monoclinic GeSi3C6 (#8) | DFT-r2SCAN | lowest optical phonon frequency at Γ (imaginary shown as negative) 157.6 1/cm
monoclinic Ca5SrP3At3 (#8), at 3 GPa | DFT-PBEsol | static k value 11.8
monoclinic Mg2Sr3BaSb2As2 (#8) | vdW-DF | mean atomic volume 34.4 Å^3/atom
orthorhombic NiBaAs2 (#63) | SevenNet-l3i5 (machine-learned potential) | formation enthalpy -0.73 eV/atom
In2GeTe (I-42d), -1.6% biaxial strain in the (001) plane | mBJ | computed minimum direct band gap 0.481 eV
AuTlBr4 (C2/m), -2.25% biaxial strain in the (010) plane | DFT (LDA) | total energy per atom referenced to zero strain 3.413 meV atom⁻¹ | average in-plane stress (σ_xx + σ_yy)/2 (tensile > 0) -0.840 GPa
fergusonite LaNbO4 (C2/c), -1% biaxial strain in the (010) plane | DFT-PBEsol | computed minimum direct band gap 3.809 eV; vs experiment: unstrained LaNbO4 (monoclinic fergusonite, C2/c): band gap = 4.35 eV (powder, UV-vis diffuse reflectance)
TaAuAl (I4mm) | PET-OMAD-S (machine-learned potential) | formation enthalpy -0.26 eV/atom
monoclinic AlZnAgS3 (#8), on the lattice of AgZnGaS3 | DFT-HSE06 | lowest optical phonon frequency at Γ (imaginary shown as negative) 52.67 1/cm
monoclinic PtCl3I (#12), -1.2% biaxial strain in the (001) plane | r2SCAN+D3(BJ) | total energy per atom referenced to zero strain 1.149 meV atom⁻¹ | average in-plane stress (σ_xx + σ_yy)/2 (tensile > 0) -0.624 GPa
Ba2NiZn (R3m) | DFT-HSE06 | mean atomic volume 36.4 Å^3/atom
rhombohedral SrBaF2 (#166), on the lattice of BaCaF2 | DFT-r2SCAN | computed band-gap energy 0.00 eV
Ba2Cd2Au4ZnCu (C222) | DFT-PBEsol | incompressibility 65 GPa
monoclinic Al2Cu2Se3S (#5) | DFT-PBEsol | incompressibility 77 GPa
Sr2Ir2Zn3Cd (Pm) | DFT-PBEsol | mean atomic volume 22.6 Å^3/atom
Mg3SrO4 (Cmmm) | DFT-r2SCAN (remark: without LO-TO splitting) | highest optical phonon frequency at Γ 597 1/cm
C15 Laves phase V2Ta | PET-MAD-S 1.6 (machine-learned potential) (remark: without LO-TO splitting) | highest optical phonon frequency at Γ 322 1/cm
tetragonal InPdAu2 (#119) | WC (remark: doubtful) | average Fermi velocity 8.847 10⁵ m/s
tetragonal TcKRb2O4 (#82), at 10 GPa | DFT-r2SCAN | lowest optical phonon frequency at Γ (imaginary shown as negative) 83.98 1/cm | one-third of the trace of the high-frequency dielectric tensor 3.453 | directionally averaged long-wavelength refractive index 1.858
tetragonal Zn4SeSPo2 (#82) | PET-MAD-S 1.6+D3(BJ) (machine-learned potential) | mean atomic volume 25.4 Å^3/atom
BaCdS2 (R-3m) | DFT-r2SCAN | mean atomic volume 38.8 Å^3/atom; vs experiment: BaCdS2 (Pnma): volume = 26.38 Å³/atom (diffraction)
GaAl2BN4 (I-4), at 2 GPa | DFT-r2SCAN | ΔV/V_0 -0.821 %
orthorhombic CuMo (#51) | DFT-r2SCAN | DOS within ~0.2 eV of E_F 0.683 states/eV per atom | average Fermi velocity 3.952 10⁵ m/s
trigonal CaSrNI (#164), -1.5% biaxial strain in the (0001) plane, other dimensions held | PBE0+SOC | computed band-gap energy 3.73 eV